Crystal	Symmetry	Case	lab value	Method	Remark	Result
VNiAg intermetallic	Imm2	-	-	rSCAN	-	computed band gap Eg 0.00 eV
graphite (C)	P6_3/mmc	-	volume = 8.82 Å³/atom (diffraction)	DFT-LDA	-	atomic volume 8.6 Å3/atom
RbNa5S6 (rubidium sodium sulfide)	Amm2	-	-	WC	-	electron effective mass m* 0.35 m_e
W2GeSi3	Amm2	-2.25% biaxial strain in the (001) plane	-	DFT (PBE)	-	electronic DOS in a window of about ±0.2 eV centered on the Fermi energy 0.137 states/eV per atom
WMo2 intermetallic	P-3m1	+3% uniaxial strain along [0001], other dimensions held	-	EAM (force field)	-	E_strain 19.35 meV per atom; uniaxial stress (tension positive) 12.67 GPa
Ga2AlAs3 (gallium aluminum arsenide)	P3m1	-	-	GFN1-xTB (tight binding)	-	lowest optical-branch frequency at the BZ center (negative for an imaginary mode) 42.81 1/cm
Ge3Si	P3m1	+2.4% uniaxial strain along [11-20]	-	GFN1-xTB (tight binding)	-	atomic volume 23.9 Å3/atom
ZrSSe	C2/m	-	-	PBE+D3(BJ)	-	lowest optical-branch frequency at the BZ center (negative for an imaginary mode) 65.58 1/cm
NbO2 (niobium oxide)	Fm-3m	-	NbO2 (I41/a): density = 5.9 g/cm³ (single crystal, 293 K)	DFT-LDA	-	volumetric mass density 7.095 g/cm³; mean nearest-neighbour (NN) spacing 2.117 angstrom; lattice parameter a 4.890 angstrom; minimum distance from Nb to any other atom 2.117 angstrom
CoZnO2 (cobalt zinc oxide)	R-3m	started as R-3m	-	DFT (PBEsol)	-	volumetric mass density 6.902 g/cm³; mean nearest-neighbour (NN) spacing 2.110 angstrom; lattice parameter a 2.931 angstrom; length of lattice vector c 15.17 angstrom; minimum distance from Co to any other atom 2.115 angstrom
hexagonal CrSi2	-	-	-	PET-MAD-S 1.6 (machine-learned potential)	-	lowest optical-branch frequency at the BZ center (negative for an imaginary mode) 206.0 1/cm
Zr2CSn MAX phase	-	-0.8% uniaxial strain along [11-20]	-	PET-MAD-S 1.6 (machine-learned potential)	-	E_strain 0.722 meV per atom; uniaxial stress (tension positive) -1.563 GPa
GeSi3O8	P2/m	+3% biaxial strain in the (001) plane	-	DFT-LDA	-	electron effective mass m* 0.44 m_e
SnSiO4	Cmmm	-0.75% biaxial strain in the (001) plane	-	rev-vdW-DF2	-	atomic volume 10.2 Å3/atom
Zr6AlSiC4	P-6m2	-	-	AM05	-	electronic DOS in a window of about ±0.4 eV centered on the Fermi energy 0.293 states/eV per atom
CrFeNi2P2 (chromium iron nickel phosphide)	P-62m	-	-	PET-OMat-S (machine-learned potential)	-	formation energy -0.49 eV atom⁻¹
In4Ga2AsSb5	P3m1	-	-	DFT (PBEsol)	-	lattice parameter a 4.449 angstrom; length of lattice vector c 22.04 angstrom; volumetric mass density 5.637 g/cm³; mean nearest-neighbour (NN) spacing 2.687 angstrom
Ba8Bi4OH2	I4/mmm	-	-	DFT (PBEsol)	-	atomic volume 33.9 Å3/atom
Ni2GeSi	P2_1/m	-	-	DFT-LDA	-	electronic DOS in a window of about ±0.2 eV centered on the Fermi energy 0.289 states/eV per atom
TlAl2CAs	P4mm	+1% biaxial strain in the (001) plane	-	DFT (PBEsol)	-	lattice parameter a 3.883 angstrom; length of lattice vector c 6.752 angstrom; volumetric mass density 5.633 g/cm³; mean nearest-neighbour (NN) spacing 2.271 angstrom; min. As–1NN distance 2.510 angstrom; largest As–ligand distance in the first coordination shell 2.510 angstrom
Cu4AuAgSn4 intermetallic	Pm	-	-	vdW-DF-cx	-	electronic DOS in a window of about ±0.2 eV centered on the Fermi energy 0.349 states/eV per atom
AlGaN2 (aluminum gallium nitride)	P3m1	-0.5% uniaxial strain along [1-100]	-	TASK	-	hole effective mass (harmonic mean over directions) 0.725 m_e
BaMnO2S	P4/mmm	-	-	RPBE	-	formation energy -1.54 eV atom⁻¹
MgCuSbBr	P4/mmm	-	-	DFT-LDA	-	atomic volume 21.6 Å3/atom
CoNi3O4 (cobalt nickel oxide)	P2/m	+0.75% uniaxial strain along [100]	-	DFT (PBEsol)	-	atomic volume 8.8 Å3/atom
beta-FeB	Pnma	+1.6% biaxial strain in the (001) plane	unstrained FeB (Pnma): ordered moment = 1.1 μB (for Fe, 4 K, magnetisation)	BLYP	-	electronic DOS in a window of about ±0.2 eV centered on the Fermi energy 0.813 states/eV per atom; spin polarization P close to the Fermi level -74.80 %; maximum local spin moment 1.202 μ_B
SnGeSi2O8	Pm	-0.75% biaxial strain in the (001) plane	-	SevenNet-l3i5+D3(BJ) (machine-learned potential)	-	atomic volume 9.3 Å3/atom
ZrNbN2 (zirconium niobium nitride)	I4_1/amd	-	-	DFT-LDA	-	N(EF) 0.427 states/eV per atom
Cu4InBi intermetallic	P-6m2	at 8 GPa	-	DFT (PBE)	-	electronic DOS in a window of about ±0.2 eV centered on the Fermi energy 0.321 states/eV per atom
Pt2Pd3Ge2Sn3	P3m1	-	-	MS2	-	electronic DOS in a window of about ±0.2 eV centered on the Fermi energy 0.486 states/eV per atom
FePd	Pm-3m	at 1.5 GPa	FePd (P4/mmm) at ambient pressure: ordered moment = 2.9 μB (for Fe, neutron diffraction)	AM05	not the ground state	electronic DOS in a window of about ±0.2 eV centered on the Fermi energy 1.510 states/eV per atom; Fermi velocity averaged over the Fermi surface 2.615 10⁵ m/s; spin polarization P close to the Fermi level -87.18 %; maximum local spin moment 3.017 μ_B
MgS2 (magnesium sulfide)	P6_3/mmc	-	-	DFT (PBEsol)	-	atomic volume 20.2 Å3/atom